Computed values

At the DFT (r2SCAN) level, V3B4 (space group Immm, No. 71) (under biaxial strain of -2% in the (010) plane) shows an atomic volume of 8.2 A^3/atom. When unstrained V3B4 (Immm) is measured, the volume is 8.62 Å³/atom (295 K, diffraction).
At the CHGNet 0.3.0 (machine-learned potential) level, TaNb3Co8 (space group R3m) (-3% biaxial strain in the (0001) plane) shows an atomic volume of 12.5 A^3/atom.
According to PET-OMat-S (machine-learned potential), Ir2TlSn2 (space group P-3m1, No. 164) has an atomic volume of 20.9 A^3/atom.
According to DFT-PBEsol, simple cubic Ge (space group Pm-3m) has an atomic volume of 19.0 A^3/atom. Experimentally, Ge (Fd-3m) has a volume of 22.64 Å³/atom (298 K, diffraction).
According to DFT-PBE, RuRhCo8 (space group P3m1) (+2% uniaxial strain along [11-20]) has an atomic volume of 11.7 A^3/atom.
At the SevenNet-0 (machine-learned potential) level, K2AuGaCl6 (space group Fm-3m) shows an atomic volume of 26.7 A^3/atom.
According to PET-OMAD-S (machine-learned potential), Li4NbO4 (space group I4/m, No. 87) (under 4 GPa) has an atomic volume of 10.1 A^3/atom.
According to DFT-PBE, Nb2Mo2GeSi7 (space group P4mm) has an atomic volume of 14.4 A^3/atom.
According to AM05, tetragonal lead titanate (under 8 GPa) has an atomic volume of 11.8 A^3/atom. Measurements on PbTiO3 (P4mm) at ambient pressure find a volume of 12.62 Å³/atom (298 K, diffraction).
At the DFT-PBEsol level, Al3P2As (space group Imm2, No. 44) shows an atomic volume of 21.2 A^3/atom.
At the PET-OMat-S (machine-learned potential) level, SiSn (space group Imm2, No. 44) (uniaxial strain ∥ [100]: +1%) shows an atomic volume of 28.0 A^3/atom.
At the r2SCAN+rVV10 level, aluminum phosphide (space group P63/mmc, No. 194) shows an atomic volume of 25.9 A^3/atom.
At the DFT-PBE level, Ge3SiO8 (space group P2, No. 3) (under biaxial strain of -1% in the (001) plane) shows an atomic volume of 9.0 A^3/atom.
At the PET-OMAD-S (machine-learned potential) level, molybdenum monoboride (space group I41/amd, No. 141) (under biaxial strain of +2% in the (100) plane) shows an atomic volume of 10.4 A^3/atom. Experimentally, unstrained MoB (I41/amd) has a volume of 10.23 Å³/atom (diffraction).
According to SevenNet-0 (machine-learned potential), TaNb3Co12 (space group Pmm2, No. 25) (uniaxial strain ∥ [010]: -1.2%) has an atomic volume of 12.1 A^3/atom.
At the MACE-MPA-0 (machine-learned potential) level, InGa4 (space group P4/nbm) (remark: doubtful: it relaxed to a cell whose proportions differ from the given one's by over 8%) shows an atomic volume of 21.7 A^3/atom.